With PBE, we obtain for a Ga dopant on an In site in ordered LiIn0.5Al0.5S2 in I-4 (1-in-4 replacement) an energy of substitution of -0.26 eV.
With PBE+D3(BJ), we obtain for a sheet of Ta2ZnS4 in P-3m1 (2 layers) a cleaving energy of 0.58 J/m².
Calculations on the (110) surface of CoTe2 (cobalt ditelluride) in Pa-3 (6.7-Å-thick slab) with PET-OMAD-S (machine-learned potential) yield an E_surf of 0.77 J/m².
With PBE, we obtain for Fe2GeZn in P4/mmm a D(E) averaged from about 0.4 eV below to about 0.4 eV above EF of 1.107 states/eV per atom, an electron spin polarization in an energy window around EF of -55.38 % and a maximum spin magnetic moment on a single atom of 0.804 Bohr magnetons.
Calculations on ZnSiN2 (zinc silicon nitride) in R3m with PET-OMAD-S (machine-learned potential) yield a bulk modulus B0 of 181 GPa.
Calculations on Co3NiSi8 in Pm-3m with PBEsol yield an atomic volume of 12.7 Å3/atom.
With PBEsol, we obtain for the (11-20) surface of Mg2PCl in P3m1 (7.9 Å film) (remark: doubtful: it includes the strain energy of another functional's geometry) an E_surf of 0.65 J/m².
With r2SCAN, we obtain for the (11-20) surface of Zn2SeTe in R3m (4.1 Å film) an E_surf of 0.26 J/m².
Calculations on GeIrNiSi in Pmm2 with PBE yield a D(E) averaged from about 0.4 eV below to about 0.4 eV above EF of 0.319 states/eV per atom.
With HSE06@PBE, we obtain for CsTlCl3 in Fm-3m a computed VBM–CBM gap of 1.62 eV. In experiments on CsTlCl3 (perovskite), the optical gap is 2.5 eV (approximate value).
With PBE, we obtain for C15 LaRu2 an atomic volume of 19.1 Å3/atom. In the lab, LaRu2 (Fd-3m) shows a volume of 19.05 Å³/atom (diffraction).
With PBE, we obtain for a nanosheet of ordered GeS0.5Se0.5 an electron affinity χ of 3.23 eV.